Calculated properties

Crystal & Symmetry & Case & experimental value & Theory & Result \\
\hline
wurtzite ZnS & P63mc & - & bulk modulus 76.4 GPa (single crystal) & Stillinger-Weber (force field) & B0 80 GPa \\
CrAu₆In & P4/mmm, no. 123 & FM ordering & - & r2SCAN-L & calculated band gap 0.00 eV \\
Na4TeO5 & I4 & on the lattice of Ag4TeO5 & - & DFT-HSE06 & calculated smallest valence-to-conduction band gap at the same k-point 3.562 eV \\
ErV₂ & P6/mmm, no. 191 & - & - & DFT-HSE06 & calculated band gap 0.00 eV \\